How well do first-principles methods describe GdNi(SO4)(OH)3 (Pnma)?

### Volume
| source | value | notes |
|---|---|---|
| r2SCAN+U | 10.19 Å³/atom | calculated |
| expt. | 10.25 Å³/atom | 223 K, diffraction |